Calculated properties

formula, space group, case, method, remark, result, measured
WN (tungsten mononitride), P63/mmc, "Ta dopant on a W site (site 2 of 2), substituted fraction x = 1/16", DFT-r2SCAN, doubtful, substitutional energy -1.91 eV, -
ordered Hf0.5Ti0.5VO4, Cm, "neutral vanadium-site vacancy (5-fold site), 36-atom supercell", PBEsol+U, -, net spin magnetic moment per cell 0.999 μ_B; maximum spin magnetic moment on a single atom 0.965 μ_B, -
Sc2MnS3, Immm, -, revPBE, not the ground state, N(E) within ~0.4 eV of EF 0.499 states/eV per atom; degree of spin polarisation around EF -19.88 %; maximum spin magnetic moment on a single atom 3.854 μ_B, -
3C-SiC, F-43m, -, MS2, -, mean atomic volume 10.4 A^3/atom, volume 10.35 Å³/atom (diffraction)
PtAgCuIn, Pmmm, "Zn dopant on a Pt site, 25% Zn doping", TPSS, "doubtful: the k-mesh, or the interpolation on it, may be too coarse", N(E) within ~0.4 eV of EF 0.327 states/eV per atom, -
Sn3CGe2, P3m1, "Al dopant on a Sn site (next to 4 Ge), substituted fraction x = 1/12", DFT-r2SCAN, -, N(E) within ~0.4 eV of EF 0.147 states/eV per atom, -
GeSi8C3, P3m1, "neutral C-site vacancy (site 1 of 3), 36-atom supercell", DFT-PBEsol, -, mean radial displacement of the defect's first coordination shell (positive outward) -0.225 angstrom; maximum displacement of a host atom from its unrelaxed position 1.452 angstrom, -
ordered AlAs0.5Sb0.5, R3m, -, DFT-r2SCAN, -, calculated lowest direct bandgap 0.889 eV, -
Ni2Cu5, C2/m, -, DFT-PBEsol, -, mean atomic volume 11.1 A^3/atom, -
In3As2Sb, P3m1, "neutral As-site vacancy (site 1 of 2), 24-atom supercell, referenced to the pure elements", MACE-MPA-0+D3(BJ) (machine-learned potential), -, formation energy 1.44 eV, -
YSc4N5(001) surface, I4/m, film 6.8 angstroms in thickness, DFT-PBEsol, -, valence band maximum below the vacuum level 3.41 eV, -
BaMg2(10-10) surface, P63/mmc, film 5.7 angstroms in thickness, DFT-r2SCAN, -, vacuum work function 2.37 eV, -
zincblende Si0.5Ge0.5, -, -, DFT-PBEsol, -, calculated VBM–CBM gap 0.46 eV, "Si0.5Ge0.5 (alloy, amorphous): optical gap 1.43 eV (film, hydrogenated a-Si,Ge:H, about 50 at.% Ge, magnetron sputtered, Tauc plot)"
ordered NaCl0.5Br0.5(11-20) surface, R-3m, film 4.0 angstroms in thickness, DFT (LDA), -, valence band maximum below the vacuum level 6.43 eV, -
NaAgLi2H8N4, C2, -, DFT-PBE, -, hole eff. mass (directional harmonic avg.) 1.870 m_0, -
AgCrSeTe(11-20) surface, R3m, film 3.8 angstroms in thickness, DFT-PBEsol, doubtful: it includes the strain energy of another functional's geometry, surface energy 0.47 J/m², -
SbTaO4, Pc, -, DFT-PBEsol, doubtful, unit-cell parameter c 5.466 angstrom; average distance from Sb to its 3 nearest neighbors 2.096 angstrom, -
Zr2AlC MAX phase, -, "neutral C-site vacancy, 32-atom supercell, referenced to the pure elements", MACE-MPA-0 (machine-learned potential), -, formation energy 2.90 eV, -
CoFe, -, "(110) slab, thickness ≈ 8 Å, Al substituted for the outermost Fe", DFT-PBE, -, magnetization M 1.30 Bohr magnetons per atom, -
Ge6SiC, P3m1, "Mn dopant on a Si site, substituted fraction x = 1/4", DFT-PBE, -, substitutional energy 1.63 eV, -
CrSb2, Pnnm, "(001) surface, 6.3 Å film", DFT-PBEsol, -, average nearest-neighbour interatomic distance 2.624 angstrom; film thickness t from the outermost nuclear positions 5.071 angstrom; shortest interatomic contact 2.614 angstrom, -
TaNb2CN2, Immm, -, r2SCAN+rVV10, -, N(E) within ~0.2 eV of EF 0.404 states/eV per atom, -
CuSnO2, P4mm, "2D sheet, 3-layer stack", DFT-r2SCAN, -, N(E) within ~0.2 eV of EF 0.233 states/eV per atom, -
ordered Ga0.5Al0.5P0.5As0.5, P3m1, "neutral P antisite on the As site, 36-atom supercell, referenced to the pure elements", SevenNet-0 (machine-learned potential), -, formation energy -0.25 eV, -